DFT results

vdW-DF3-opt2 gives Ba4InO (Cmcm) a density of 5.22 g/cm³, an energy above competing phases of 58 meV/atom and a states at Fermi level of 0.46 per eV per atom.

Measurements on GeSe (Pnma) find a cohesive energy of 3.33 eV per atom (heats of formation). Measurements on GeSe (orthorhombic, Pnma) find a density of 5.52 g/cm³. r²SCAN predicts that GeSe (C2/m) has a density of 4.26 g/cm³, an energy above competing phases of 55 meV/atom, a cohesive energy of 3.39 eV/atom and a states at Fermi level of 0.03 per eV per atom.

In experiments on BN (F-43m), the formation enthalpy is -266.9 kJ/mol (powder, 298.15 K, fluorine bomb calorimetry). r²SCAN predicts that c-BN has a formation energy of -1.32 eV per atom.

HSE predicts that LiLu2AgMg8S12 (C2) has a calculated least direct gap of 3.62 eV.

HSE gives BiDyO2Cl2 (P4mm) a volume of 17.8 Å³ per atom.

Boltzmann equation in r2SCAN, with Ag's mass set to 23 predicts that In2AgLa3Se8 (I-42d) (temperature: 300, mass of: Ag, mass: 23.0) has a mean lattice thermal conductivity at 300 K by the Boltzmann equation in r2SCAN, with one element's mass changed of 0.45 W/(m K), a lattice thermal conductivity in its best direction at 300 K by the Boltzmann equation in r2SCAN, with one element's mass changed of 0.48 W/(m K), a lattice thermal conductivity in its worst direction at 300 K by the Boltzmann equation in r2SCAN, with one element's mass changed of 0.43 W/(m K), a ratio of the best direction's lattice thermal conductivity to the worst's at 300 K by the Boltzmann equation in r2SCAN, with one element's mass changed of 1.12, a mean lattice thermal conductivity with one isotope of each element at 300 K by the Boltzmann equation in r2SCAN, with one element's mass changed of 0.45 W/(m K) and a mean width of the phonons, as a share of their frequency, at 300 K by the Boltzmann equation in r2SCAN, with one element's mass changed of 5.72 %.

r2SCAN+U predicts that RhCrBi2O6 (R3) has a density of 9.10 g/cm³ and an energy above competing phases of 41 meV/atom.

r2SCAN+rVV10 gives CuBiTe2 (Pnma) a calculated band gap of 0.36 eV.

r²SCAN gives beta-NaFeO2-type MgSiN2 a volume of 10.6 Å³ per atom.

r²SCAN predicts that Al3InAs4 (P-43m) has a density of 4.26 g/cm³, an energy above competing phases of 11 meV/atom and a cohesive energy of 3.64 eV/atom.

r²SCAN predicts that KSiAsTe (Pca21) has a calculated band gap of 1.72 eV.

r²SCAN gives Sn4PrLa3O14 (R-3m) a bulk modulus of 174 GPa.